{"compound": "Al4GaInAs6", "space_group": "C222", "system": "biaxially strained by +2.4% in the (001) plane, cell otherwise fixed", "method": "r2SCAN meta-GGA", "effective mass of electrons [m_0]": 0.09}
{"compound": "NbTaC2", "space_group": "P4/mmm", "system": "constrained to the TaNbN2 lattice", "method": "DFT-LDA", "remark": "doubtful", "Fermi velocity averaged over the Fermi surface [10⁵ m/s]": 8.735}
{"compound": "BiGaAg6", "space_group": "Pmm2", "system": "(001) plane strained biaxially by -2.25%", "method": "DFT (PBEsol)", "remark": "doubtful", "energy relative to the unstrained structure [meV/atom]": 7.110}
{"compound": "CsCl-type CoFe", "method": "DFT-LDA", "net magnetic moment μ [Bohr magnetons per atom]": 2.14, "observed": "saturation moment per atom 2.4 μB (nearly complete atomic order)"}
{"compound": "Ta3S2", "space_group": "Aem2", "system": "(100) plane strained biaxially by +1.5%", "method": "DFT (PBE)", "lattice parameter a [Å]": 7.471, "lattice parameter b [Å]": 17.65, "c [Å]": 5.732, "D_calc [g/cm3]": 10.67, "⟨d_NN⟩ [Å]": 2.500, "smallest first-neighbour distance of sulfur [Å]": 2.442, "observed": "Ta3S2 (Aem2): a = 7.478, b = 17.222, c = 5.605 Å (diffraction, on the paper's own axes)"}
{"compound": "Hf2Zr2SrBa3O12", "space_group": "I4mm", "method": "DFT (PBEsol)", "D_calc [g/cm3]": 7.117, "⟨d_NN⟩ [Å]": 2.243, "lattice parameter a [Å]": 5.878, "c [Å]": 16.62, "average nearest-neighbor distance at the 6-coordinate Hf site [Å]": 2.075}
{"compound": "rock-salt CdTe", "method": "PBE+D3", "density of states within about 0.2 eV of the Fermi energy [states/eV per atom]": 0.430, "Fermi velocity averaged over the Fermi surface [10⁵ m/s]": 5.607}
{"compound": "Ba4Zr3TiO12", "space_group": "P4/mmm", "method": "PBE0", "calculated VBM–CBM gap [eV]": 4.05}
{"compound": "Sn2SrSi2", "space_group": "P-3m1", "method": "DFT (PBE)", "cell volume per atom [A^3/atom]": 27.4}
{"compound": "AlB2-type NbB2", "system": "uniaxial strain ε = +2% along [0001]", "method": "SevenNet-l3i5 (machine-learned potential)", "cell volume per atom [A^3/atom]": 9.5}
{"compound": "AlGaP2", "space_group": "P-4m2", "method": "DFT (PBE)", "cell volume per atom [A^3/atom]": 20.9}
{"compound": "GaInPSb", "space_group": "Pmm2", "method": "SevenNet-0 (machine-learned potential)", "cell volume per atom [A^3/atom]": 28.0}